According to PBE+SOC, Au3Cd (P63/mmc) (remark: doubtful) has a DOS near EF (about ±0.2 eV) of 0.243 states/eV per atom.
At the PBE level, Ti2NCl (P-6m2, No. 187) (at the lattice parameters of Ti2NBr) shows a DOS near EF (about ±0.2 eV) of 0.710 states/eV per atom and an average Fermi velocity of 2.225 10⁵ m/s.
At the PBE level, PbCdSe2 (P4/mmm) shows a DOS near EF (about ±0.2 eV) of 0.149 states/eV per atom.
At the PBEsol level, bcc indium metal shows a DOS near EF (about ±0.2 eV) of 0.465 states/eV per atom, an average Fermi velocity of 14.98 10⁵ m/s, an elastic stiffness coefficient c11 of 41.40 GPa, an elastic stiffness coefficient c12 of 44.07 GPa and an elastic stiffness coefficient c44 of 11.10 GPa.
According to PBEsol, TiTa2NbC4 (P2/m) (-0.75% biaxial strain in the (001) plane) has a DOS near EF (about ±0.2 eV) of 0.332 states/eV per atom, a ΔE vs. the undeformed cell of 2.404 meV/atom and an average in-plane normal stress (+ tensile, − compressive) of -4.774 GPa.
According to revPBE, PtPd2NiSi4 (Pm, No. 6) ((001) in-plane biaxial strain of -2.4%) has a DOS near EF (about ±0.2 eV) of 0.306 states/eV per atom.
According to PBE, PdPt3Si4 (Amm2, No. 38) (uniaxially strained by +2% along [010], zero transverse strain) (remark: doubtful) has a DOS near EF (about ±0.2 eV) of 0.148 states/eV per atom.
According to AM05, yttrium(III) phosphide (YP) (Fm-3m, No. 225) has a DOS near EF (about ±0.2 eV) of 0.117 states/eV per atom, a Hill-averaged shear modulus GH of 62.40 GPa, a modulus of elasticity (Hill average) of 152.1 GPa, an elastic stiffness coefficient c11 of 219.1 GPa, an elastic stiffness coefficient c12 of 25.84 GPa and an elastic stiffness coefficient c44 of 46.22 GPa.
According to PBE, Hf2Cd (I4/mmm, No. 139) has a DOS near EF (about ±0.2 eV) of 0.697 states/eV per atom and an average Fermi velocity of 3.287 10⁵ m/s.
According to PBE, Au2In (P63/mmc, No. 194) (under 15 GPa pressure) has a DOS near EF (about ±0.2 eV) of 0.222 states/eV per atom.
At the PBE level, fcc niobium dihydride shows a DOS near EF (about ±0.2 eV) of 0.336 states/eV per atom, an average Fermi velocity of 5.366 10⁵ m/s, a Hill-averaged shear modulus GH of 82.16 GPa, a modulus of elasticity (Hill average) of 214.1 GPa, an elastic stiffness coefficient c11 of 276.6 GPa and an elastic stiffness coefficient c12 of 133.0 GPa.
According to PBE+D3(BJ), TaInF5 (Immm, No. 71) (remark: doubtful) has a DOS near EF (about ±0.2 eV) of 0.555 states/eV per atom.
According to PBE, ordered In0.25Ga0.75P0.75Sb0.25 (Pmm2, No. 25) (uniaxial [100] strain of +2.4%) has a DOS near EF (about ±0.2 eV) of 0.012 states/eV per atom, a ΔE vs. the undeformed cell of 3.953 meV/atom and a σ (uniaxial, tension positive) of 2.208 GPa.
According to LDA, PtPdGeSi (Pm, No. 6) (uniaxial [100] strain of -2%) has a DOS near EF (about ±0.2 eV) of 0.248 states/eV per atom.
At the r2SCAN level, ordered W0.5Mo0.5N (Pmm2, No. 25) (uniaxially strained by +1.5% along [010], zero transverse strain) shows a DOS near EF (about ±0.2 eV) of 0.509 states/eV per atom, an average Fermi velocity of 5.425 10⁵ m/s, a ΔE vs. the undeformed cell of 5.119 meV/atom and a σ (uniaxial, tension positive) of 10.71 GPa.
At the PBE level, TiTaRu2 (P4/mmm, No. 123) shows a DOS near EF (about ±0.2 eV) of 0.776 states/eV per atom and an average Fermi velocity of 3.287 10⁵ m/s.
According to LDA, Ni4CuSn5 (P4/m, No. 83) has a DOS near EF (about ±0.2 eV) of 0.519 states/eV per atom.
At the PBE level, PdNi3Si4 (Pm) (-2% uniaxial strain along [001]) shows a DOS near EF (about ±0.2 eV) of 0.268 states/eV per atom.
According to MS2, simple cubic germanium has a DOS near EF (about ±0.2 eV) of 0.450 states/eV per atom.
According to r²SCAN+rVV10, VTi3Si4 (Pm, No. 6) has a DOS near EF (about ±0.2 eV) of 0.507 states/eV per atom.
According to LDA, a 2D sheet of tungsten(IV) sulfide (WS2) (uniaxial ε = +3% along the shortest lattice translation) has a DOS near EF (about ±0.2 eV) of 0.313 states/eV per atom.
At the PW91 level, Mg6SnP (Amm2, No. 38) (remark: doubtful) shows a DOS near EF (about ±0.2 eV) of 0.359 states/eV per atom.
According to r²SCAN+rVV10, MgAl2PbO6 (P4/mmm, No. 123) (remark: doubtful: the average over energy may be far from the value at the Fermi level itself, and can even change the other way) has a DOS near EF (about ±0.2 eV) of 0.602 states/eV per atom.
According to r2SCAN, Na2LaBiSb (P4/nmm) (remark: doubtful) has a DOS near EF (about ±0.2 eV) of 0.140 states/eV per atom.
When ZrRu (Pm-3m) at ambient pressure is measured, the melting point is 2403 K. According to PBEsol, CsCl-type ZrRu (under 8 GPa pressure) has a DOS near EF (about ±0.2 eV) of 0.294 states/eV per atom and a melting temperature Tm of 2608 K.
According to PBE, AuAl3 (Fm-3m, No. 225) (at the lattice parameters of AuGa3) (remark: doubtful) has a DOS near EF (about ±0.2 eV) of 0.342 states/eV per atom.
According to PBE, ordered TiSe0.5S0.5 (Pmm2, No. 25) ((010) in-plane biaxial strain of +3.6%) (remark: doubtful) has a DOS near EF (about ±0.2 eV) of 0.228 states/eV per atom.
According to PBE+D3(BJ), TaMoSe4 (P-6m2, No. 187) (uniaxial [1-100] strain of -1.2%) has a DOS near EF (about ±0.2 eV) of 0.438 states/eV per atom, a ΔE vs. the undeformed cell of 1.465 meV/atom and a σ (uniaxial, tension positive) of -1.883 GPa.
In experiments on unstrained Pd3Fe (Cu3Au (L1_2) type, ordered, Pm-3m), the ordered moment is 3 μB (for Fe, extrapolated to 0 K, neutron diffraction and magnetization). At the LDA level, Pd3Fe (Pm-3m, No. 221) (at the lattice parameters of Co3Fe) shows a DOS near EF (about ±0.2 eV) of 1.104 states/eV per atom, an average Fermi velocity of 3.102 10⁵ m/s, a spin polarization near the Fermi level of -45.34 % and a highest spin magnetic moment among all atomic sites of 2.620 Bohr magnetons.
According to PBEsol, Ag2CdSn (P3m1, No. 156) ((10-10) in-plane biaxial strain of +3%) has a DOS near EF (about ±0.2 eV) of 0.352 states/eV per atom and an average Fermi velocity of 9.335 10⁵ m/s.
At the LDA level, ordered PtSe1.5Te0.5 (P3m1, No. 156) ((0001) in-plane biaxial strain of -1.6%) shows a DOS near EF (about ±0.2 eV) of 0.548 states/eV per atom.
At the PBEsol level, WAg (Cmmm) shows a DOS near EF (about ±0.2 eV) of 0.702 states/eV per atom and an average Fermi velocity of 5.343 10⁵ m/s.